monoclinic NbSe₂Br₂ (space group C2/m, #12), two-dimensional (2D) nanosheet, layer count 1 by HSE06+D3 => mean electron effective mass 0.89 electron masses
orthorhombic yttrium orthotantalate (space group Pmn2₁, #31), (100) face, 3.5 Å thick film by PBEsol => surface energy 0.74 J/m²
triclinic RbCdInI₅Br (space group P1, #1) by r2SCAN => mean electron effective mass 0.65 electron masses
IrCoGe4 (space group P4/mmm), (101) surface, 6.6 Å film by r2SCAN => surface energy 0.83 J/m²
rhombohedral Zr₆RuIn (space group R3̄, #148), (101̄0) face, 9.3 Å thick film by GAM => work function 3.51 eV
trigonal Cd₃Zn₃Se₂Te₄ (space group P3m1, #156), Ga_Cd (site 1 of 3), 1 in every 12 substituted by HSE06 => substitution energy 1.11 eV
MnCo2Ge (space group Fm-3m), Cr substituting for Mn, 25% Cr by LDA => density of states within about 0.4 eV of the Fermi level 0.618 states/eV per atom, spin polarisation near the Fermi level 33.79 %, net spin moment of the cell 18.99 μB, largest spin moment on one atom 2.911 μB
Ga3BP4 (space group P-4m2), Cd substituting for Ga (site 2 of 2), 1 in 12 by optB88-vdW (remark: doubtful) => net spin moment of the cell 0.257 μB, largest spin moment on one atom 0.024 μB
orthorhombic Cs₃H₂F (space group Immm, #71), Ba_Cs (site 2 of 2), 1 in every 27 substituted by PBEsol (remark: doubtful) => substitution energy 0.04 eV
triclinic CsTiSeS₂ (space group P1̄, #2) by PET-MAD-S 1.6+D3(BJ) (machine-learned potential) => volume 30.4 Å³ per atom
orthorhombic ordered W₀.₅Mo₀.₅Ge₂ (space group Cmmm, #65), neutral Vac_W, pure-element reservoirs, 36-atom supercell by PBEsol => formation energy 1.61 eV
monoclinic InSiS₃ (space group C2/m, #12), two-dimensional (2D) nanosheet, layer count 1 by rev-vdW-DF2 (remark: doubtful) => hole mass (harmonic mean over directions) 0.822 m_e
monoclinic PtSSe (space group Cm, #8) by r²SCAN+D3(BJ) => bulk modulus 47 GPa
AlB2-type magnesium diboride by N12 => density of states within about 0.4 eV of the Fermi level 0.225 states/eV per atom
orthorhombic TaPt₂Si₃ (space group Pmc2₁, #26), (110) face, 10.0 Å thick film by HISS => calculated band gap 0.00 eV
hexagonal Hf₄AuGaN₂ (space group P6̄m2, #187), Fe_Ga, 1 in every 4 substituted by HISS => density of states within about 0.4 eV of the Fermi level 0.263 states/eV per atom, spin polarisation near the Fermi level 3.17 %, net spin moment of the cell 2.773 μB, largest spin moment on one atom 3.143 μB
triclinic In₂Al₄PSb₅ (space group P1, #1), neutral P_Al (site 1 of 4), pure-element reservoirs, 24-atom supercell by PET-OMat-S (machine-learned potential) => formation energy 1.52 eV
rhombohedral Ge₂Si₃C₂ (space group R3m, #160) by HISS => density of states within about 0.4 eV of the Fermi level 0.069 states/eV per atom
trigonal InSnSb (space group P3m1, #156), (112̄0) face, 10.7 Å thick film by r²SCAN+SOC => work function 4.18 eV
tetragonal V₈Ni (space group I4/mmm, #139), neutral Oᵢ, cell size N_atoms = 27 by r2SCAN => largest shift of a host atom 0.357 Å
rhombohedral nickel(II) stannate (space group R3c, #161), Fe_Ni, 1 in every 8 substituted by r2SCAN => lattice constant a 5.230 Å, lattice constant c 14.03 Å, mean distance from the doped site to its 6 nearest neighbours 2.107 Å, change in volume per atom 0.717 %
wolframite-type magnesium molybdate by LDA => calculated widest gap near the Fermi level 2.649 eV, calculated gap between filled and empty levels 2.649 eV [observed: MgMoO4 (C2/m): band gap = 4.97 eV (single crystal, optical absorption edge)]
trigonal TaTiMoAl₈Ni (space group P3m1, #156) by EAM (force field) (remark: doubtful: it relaxed to a cell whose proportions differ from the given one's by over 8%) => shear modulus (Hill average) 29.70 GPa, Young's modulus (Hill average) 80.96 GPa, elastic constant C11 134.1 GPa, elastic constant C12 74.90 GPa, elastic constant C13 80.18 GPa, elastic constant C33 149.3 GPa
orthorhombic Rb₂CdGe (space group Cmcm, #63), Bi_Ge, 1 in every 8 substituted by PET-OMAD-S (machine-learned potential) => substitution energy -0.73 eV